First-principles data

[r²SCAN+rVV10] K3TaS4 (space group Pnma, #62): magnetic moment = 0.0 μ_B/atom
[r²SCAN+U] cubic BaFeO3: magnetic moment = 0.8 μ_B/atom [observed: saturation moment per atom = 0.7 μB (cubic perovskite, powder, in a saturating field, magnetisation)]